DFT results

Crystal  Space group  Case  Functional  Result  observed
GaSn2O3(BO3)  P-1  -  r2SCAN+rVV10  net magnetization 0.00 μB per atom  -
Ca2SiO4  C2/c  -  HSE  theoretical lowest direct bandgap 6.16 eV  -
FeSc2TaS6  C2/m  -  r2SCAN+rVV10  net magnetization 0.00 μB per atom  -
Fe2AlMoO6  R3  -  HSE  net magnetization 0.70 μB per atom  -
beta-CrPO4  Cmcm  (112) surface  r2SCAN+U  ionization potential 7.42 eV  -
Ti4O3N2  C2/m  -  r²SCAN  cell volume per atom 10.1 Å3/atom  -
K2CoO3  P2_1/m  -  r²SCAN  net magnetization 0.00 μB per atom  -
FeIn2Th4RuAs2O10  P-4m2  -  r2SCANh  theoretical E_g 0.14 eV  -
CoNi3Be4  Cmmm  -  r²SCAN  net magnetization 0.00 μB per atom  -
Ni3HfO5  Pmn2_1  -  r2SCAN+U  net magnetization 0.00 μB per atom  -
YHfSnN3  P3m1  -  r2SCAN+rVV10  theoretical lowest direct bandgap 1.66 eV  -
BaFeSi4O10  P21212  -  r2SCAN+U  cell volume per atom 14.2 Å3/atom  volume 13.62 Å³/atom (diffraction)
Ni2NbSi  P63/mmc  -  r²SCAN  formation enthalpy -0.54 eV atom⁻¹  -
Bi6RhO12  R-3  -  r²SCAN  cell volume per atom 14.9 Å3/atom  -
Sr7Ru2O12  R32  double counting: following, bands: pbesol, kelvin: 600  PBEsol+DMFT at 600 K, paramagnetic  paramagnetic bandgap E_g calculated with DMFT 1.1 eV; DMFT long-time local moment along one axis in the paramagnetic state, maximum over sites 2.37 Bohr magnetons; largest instantaneous local magnetic moment along one axis from DMFT 2.69 Bohr magnetons  -
silicon diphosphate  P-1  -  HSE  theoretical lowest direct bandgap 7.84 eV  -